Computed values

Within r2SCAN+rVV10, AgCuGeTe3 (space group Cc) is found to have an E_f of -0.07 eV/atom. LiMn2As2 (space group Immm) was studied in r2SCAN meta-GGA, where its density equals 4.15 g/cm³, its cohesive energy per atom equals 3.23 eV/atom and its DOS at the Fermi level equals 0.194 per eV per atom. Within PBEsol+DMFT at 600 K with a fixed double counting, paramagnetic, cubic YMgCo4 (space group F-43m) (double counting: fixed, kelvin: 600) is found to have an energy gap from paramagnetic DMFT of 0.0 eV, a mass enhancement m*/m from DFT+DMFT of 2.1, a DMFT Sommerfeld coefficient Cel/T per formula unit of 77.5 mJ/(mol K²), a largest dynamically screened local magnetic moment along a single axis in the paramagnetic phase (DMFT) of 0.6 μB and a largest equal-time local moment along one axis in DMFT of 1.53 μB. monoclinic RbGeICl2 (space group Cm) was studied in r2SCAN meta-GGA, where its density equals 3.18 g/cm³, its E_hull (compound itself excluded from the hull) equals 27 meV per atom and its cohesive energy per atom equals 2.97 eV/atom. orthorhombic CsCuAu2S2 (space group Cmcm) was studied in r2SCAN+rVV10, where its density equals 6.87 g/cm³ and its cohesive energy per atom equals 3.61 eV/atom. trigonal Li6O(O2)2 (space group P31m) was studied in GW (G0W0 from HSE06), where its theoretical Eg equals 6.88 eV. triclinic Gd3NCl6 (space group P-1) was studied in r2SCAN+rVV10 (remark: the magnetic order is undecided), where its magnetic moment per atom equals 0.00 μ_B/atom. cubic CrF3 (space group Pm-3m) was studied in r2SCAN+U, where its theoretical Eg equals 3.22 eV. Within PBEsol, harmonic, rhombohedral KCu4As2 (space group R-3m) (element: Cu) is found to have a lowest Γ-point optical phonon frequency (PBEsol, negative if imaginary) of 59 cm⁻¹, an ω_max(Γ) (PBEsol, no NAC) of 232 cm⁻¹, a PBEsol-calculated frequency of the lowest-lying cell-doubling phonon (negative for an unstable mode) of -33 cm⁻¹, a largest imaginary phonon frequency from PBEsol (shown as negative, 0 if none) of -33 cm⁻¹ and a maximum lattice vibrational frequency at the PBEsol level of 243 cm⁻¹. Within RPBE against the same mixture, orthorhombic WMoO6 (space group Pmc21) (compare: mixture) is found to have a RPBE energy relative to the mixture of competing phases of 42 meV per atom. LiFe2F6 (space group R3) was studied in r2SCAN meta-GGA, where its cell volume per atom equals 11.6 Å^3/atom. In experiments on LiFe2F6 (P42nm), the volume is 11.34 Å³/atom (diffraction). BPO4 (space group F-43m) was studied in HSE06 hybrid DFT, where its theoretical minimum direct band gap equals 7.74 eV. Within r2SCAN meta-GGA, tetragonal ZrCuSiP (space group P4/nmm) is found to have a density of 5.83 g/cm³, a cohesive energy per atom of 5.20 eV/atom and a DOS at the Fermi level of 0.139 per eV per atom. cubic Li3Pd (space group Fm-3m) was studied in r2SCAN meta-GGA, where its density equals 3.65 g/cm³, its E_hull (compound itself excluded from the hull) equals 6 meV per atom, its cohesive energy per atom equals 2.47 eV/atom and its DOS at the Fermi level equals 0.25 per eV per atom. Li2PtO6H6 (space group P-31m) was studied in r2SCAN+rVV10, where its theoretical Eg equals 2.73 eV. tetragonal TiO(SO4) (space group P4/nmm) (spin polarisation off) was studied in r2SCAN+U, where its E_f equals -2.24 eV/atom. Measurements on TiO(SO4) (phase not stated) find a formation enthalpy of -1637 kJ/mol (298 K). Within r2SCAN meta-GGA, hexagonal NpPdAs (space group P63/mmc) is found to have an E_f of -1.12 eV/atom. Within DFT (PBE), YScSeS (space group R3m) is found to have an E_f of -1.83 eV/atom. Within r2SCAN+rVV10, tetragonal LaTeF (space group P4/nmm) is found to have a cell volume per atom of 23.3 Å^3/atom. hexagonal Lu(OH)3 (space group P63) was studied in r2SCAN+D4, where its cell volume per atom equals 9.5 Å^3/atom. Within r2SCAN+rVV10, tetragonal BaSrOTe (space group P4/nmm) is found to have a magnetic moment per atom of 0.00 μ_B/atom. distorted perovskite SrHfS3 was studied in r2SCAN+rVV10, where its E_f equals -2.11 eV/atom. Within r2SCAN meta-GGA, rhombohedral Cu3BSe3 (space group R3) is found to have an E_f of -0.02 eV/atom. Pt3Ga (space group P4/mbm) was studied in r2SCAN meta-GGA, where its E_f equals -0.48 eV/atom. As measured, Pt3Ga (Pm-3m) has a formation enthalpy of -165 kJ/mol (powder, direct synthesis calorimetry at 1373 K). orthorhombic TiNbCo (space group Fmmm) was studied in DFT (PBE), where its cell volume per atom equals 15.2 Å^3/atom. Within r2SCAN+rVV10, triclinic BaGa2GeSe6 (space group P1) is found to have a cell volume per atom of 26.5 Å^3/atom. orthorhombic Co2P was studied in DFT (PBE), where its magnetic moment per atom equals 0.12 μ_B/atom. orthorhombic LuOCl (space group Pmmn) was studied in G0W0 from r2SCAN, where its lowest direct r2SCAN+G0W0 bandgap equals 7.61 eV and its smallest vertical gap minus band gap by single-shot GW on r2SCAN orbitals equals 0.31 eV. monoclinic K2CrCl4 (space group P21/c) was studied in r2SCAN meta-GGA, where its density equals 2.32 g/cm³, its E_hull (compound itself excluded from the hull) equals 8 meV per atom and its cohesive energy per atom equals 3.38 eV/atom. Within DFT (PBE), orthorhombic ZrOsSi (space group Pnma) is found to have a magnetic moment per atom of 0.00 μ_B/atom. TaVB2 (space group Amm2) was studied in DFT (PBE), where its cell volume per atom equals 10.3 Å^3/atom. hexagonal Zr3B2 (space group P63/mmc) was studied in r2SCAN meta-GGA, where its E_f equals -0.59 eV/atom.